crystal, space group, case, functional, remark, result, experimental value
Zn3SnHg2S6, P1, -3.6% strain applied along the [100] axis, r2SCAN, -, E(ε) − E(0) 4.358 meV/atom; longitudinal stress in uniaxial tension (+) or compression (−) -1.548 GPa, -
CoCu8, I4/mmm, -, PET-OMat-S (machine-learned potential), -, volume 11.7 Å3/atom, -
LaMn2, Fd-3m, -, HISS, not the ground state; doubtful, polycrystalline longitudinal sound velocity 3.562 km/s; transverse acoustic velocity v_T in polycrystalline form 1.858 km/s; Debye temperature Θ_D from the average sound velocity 206.5 K, -
Sr6SbP5, P31m, at the lattice parameters of Ca6SbP5, HSE06, -, average nearest-neighbor distance ⟨d_NN⟩ 2.643 Å; mean distance d_avg of the 6 nearest atoms from the Sr site 3.003 Å, -
Al2RuCu2, I4/mmm, on the lattice of Al2CoCu2, MS-PBEl, -, density of electronic states g(E) within roughly 0.2 eV on either side of the Fermi level 0.278 states/eV per atom, -
SmAu2Ge2, I4/mmm, -, PET-OMat-S (machine-learned potential), -, min. optical phonon freq. at Γ (imag. as negative) 11.02 1/cm, -
Xe, Im-3m, under 2 GPa pressure, HSE06+D3, -, calculated E_g (direct) 7.513 eV, Xe (Fm-3m) at ambient pressure: band gap = 9.33 eV (limit of the j=3/2 exciton series)
Cs2CdSbH, P2_1/m, -, HSE12s, -, calculated E_g (direct) 2.020 eV; 50th-percentile optical transition energy 3.859 eV, -